{"formula": "stannite Cu2CdSnS4", "sg": "I-42m", "case": "neutral Cd-on-S antisite, 32-atom cell, from the pure elements", "xc": "r2SCAN", "energy of formation [eV]": 2.57}
{"formula": "InScN2", "sg": "P4/mmm, #123", "case": "(1 1 0) surface, 4.6 Å film", "xc": "PBE", "electron affinity [eV]": 3.72}
{"formula": "beta-trisilicon tetranitride", "case": "neutral Si vacancy, 28-atom cell", "xc": "LAK", "net spin magnetisation per cell [μ_B]": 4, "largest on-site spin moment [μ_B]": 0.742}
{"formula": "InGa2As3", "sg": "Imm2", "case": "(010) surface, 6.2 Å film", "xc": "PBEsol", "electron affinity [eV]": 4.75}
{"formula": "BaPd2As2", "sg": "P4/mmm", "xc": "LAK", "calculated E_gap [eV]": 0.00, "experimental value": "band gap = 0 eV (a metal, no gap)"}
{"formula": "Sn2NiPt", "sg": "Pnnm, #58", "xc": "PBE", "ΔE_f [eV per atom]": -0.42}
{"formula": "Co2Ag2SiGe3", "sg": "Pm", "xc": "LDA (VWN)", "remark": "doubtful: it includes the strain energy of another functional's geometry", "mixing enthalpy with respect to Pmc21 CoAgSi2 and Pmc21 CoAgGe2 [meV per atom]": -3.435}
{"formula": "AlGa3N2P2", "sg": "P3m1, #156", "case": "neutral N vacancy (next to 4 Ga), 32-atom cell, from the pure elements", "xc": "r2SCAN", "remark": "doubtful: it includes the strain energy of another functional's geometry", "energy of formation [eV]": 2.16}
{"formula": "HfTiO4", "sg": "C2/m", "xc": "PBEsol", "lattice constant a [Å]": 10.77, "unit-cell parameter b [Å]": 3.885, "c lattice constant [Å]": 7.754}
{"formula": "K4ZnAs2", "sg": "R-3m", "case": "(11-20) surface, 11.4 Å film", "xc": "r2SCAN", "remark": "doubtful: it includes the strain energy of another functional's geometry", "γ_surf [J/m^2]": 0.32}
{"formula": "monoclinic gallium sesquioxide", "case": "(1 0 0) surface, 11.9 Å film", "xc": "optB86b-vdW", "valence band maximum below the vacuum level [eV]": 7.21}
{"formula": "CdZn4Se5", "sg": "Cm", "case": "I substituting for Se (site 5 of 5), 1 in 15", "xc": "r2SCAN", "lattice constant a [Å]": 7.048, "unit-cell parameter b [Å]": 4.070, "c lattice constant [Å]": 17.29, "⟨d_NN⟩ (dopant site, 4-fold coordination) [Å]": 2.942, "change in average atomic volume [%]": 2.878}
{"formula": "LaYCl6", "sg": "P-6", "xc": "GW (G0W0@PBEsol)", "calculated E_gap [eV]": 6.93}
{"formula": "BiSb3Se2Te4", "sg": "Pm, #6", "xc": "PBE", "ΔE_f [eV per atom]": -0.19}
{"formula": "V2CN", "sg": "P4/mmm, #123", "case": "(1 1 0) surface, 4.1 Å film", "xc": "LDA", "workfunction [eV]": 4.21}
{"formula": "molybdenum digermanide", "sg": "Pnma, #62", "case": "(1 0 0) surface, 6.3 Å film", "xc": "PBEsol", "γ_surf [J/m^2]": 2.00}
{"formula": "MoW", "sg": "Cmmm, #65", "xc": "PBE", "remark": "doubtful: it includes the strain energy of another functional's geometry", "ΔE_f [eV per atom]": 0.01}
{"formula": "NbP", "sg": "I41md", "case": "(110) surface, 5.9 Å film", "xc": "PBE", "remark": "doubtful: it includes the strain energy of another functional's geometry", "γ_surf [J/m^2]": 2.20}
{"formula": "VTi2HfO8", "sg": "P2, #3", "xc": "r2SCAN", "largest on-site spin moment [μ_B]": 0.968}
{"formula": "SnZrS4", "sg": "P2/m, #10", "xc": "PBE+D3(BJ)", "bulk modulus K [GPa]": 37}
{"formula": "osmium diselenide", "sg": "Pnnm, #58", "xc": "PBEsol", "V/N [Å3/atom]": 18.3, "experimental value": "OsSe2 (Pa-3): volume = 17.52 Å³/atom (diffraction)"}
{"formula": "NbTaY2O8", "sg": "C2, #5", "case": "neutral native Nb interstitial, 24-atom cell", "xc": "HSE06@PBE", "calculated largest spacing between adjacent energy levels near the Fermi level [eV]": 3.084, "calculated highest occupied to lowest unoccupied eigenvalue gap [eV]": 1.129, "net spin magnetisation per cell [μ_B]": 0.999, "largest on-site spin moment [μ_B]": 0.285}
{"formula": "CdPb3S2Se2", "sg": "I4/mmm", "xc": "PBEsol", "ΔE_f [eV per atom]": -0.50}
{"formula": "NbTa2N3", "case": "(10-10) film, about 9 Å thick (on the ordered crystal's own axes), with C for the outermost N", "xc": "LDA", "workfunction [eV]": 4.92}
{"formula": "dhcp Al", "sg": "P63/mmc", "case": "(0001) surface, 7.1 Å film", "xc": "LDA", "density of states within about 0.2 eV of the Fermi energy [states/eV per atom]": 0.399}
{"formula": "ZnMgO2", "sg": "Pmmn, #59", "case": "(1 0 0) surface, 6.1 Å film", "xc": "PBE", "remark": "doubtful: the cells may differ in a second way, such as a distortion that only some of them made, so their differences needn't come from the stated change", "γ_surf [J/m^2]": 0.97}
{"formula": "GaInAl2O6", "sg": "R3, #146", "xc": "SevenNet-l3i5 (machine-learned potential)", "ΔE_f [eV per atom]": -2.31}
{"formula": "AlSc2N3", "sg": "Immm, #71", "case": "(0 0 1) surface, 9.2 Å film", "xc": "PBE", "mean nearest-neighbour (NN) spacing [Å]": 2.062, "geometric slab thickness excluding atomic radii [Å]": 7.459, "separation of the closest pair of atoms [Å]": 1.963}
{"formula": "Ni3CoSi2", "sg": "Pmc21, #26", "xc": "rSCAN", "density of states within about 0.4 eV of the Fermi energy [states/eV per atom]": 0.488}
{"formula": "gamma-trigermanium tetranitride", "case": "substitutional Si on the Ge site (4-fold site), 1 in 12", "xc": "PBEsol", "lattice constant a [Å]": 8.208, "⟨d_NN⟩ (dopant site, 4-fold coordination) [Å]": 1.815, "change in average atomic volume [%]": -1.452}
{"formula": "MoTiSSe3", "sg": "P3m1, #156", "case": "neutral Se vacancy (site 5 of 6), 36-atom cell, from the pure elements", "xc": "PBE+D3(BJ)", "energy of formation [eV]": 3.26}
{"formula": "SiH", "sg": "P-3m1, #164", "case": "sheet, 4 layers", "xc": "HSE06@PBE", "calculated E_g^dir [eV]": 2.922}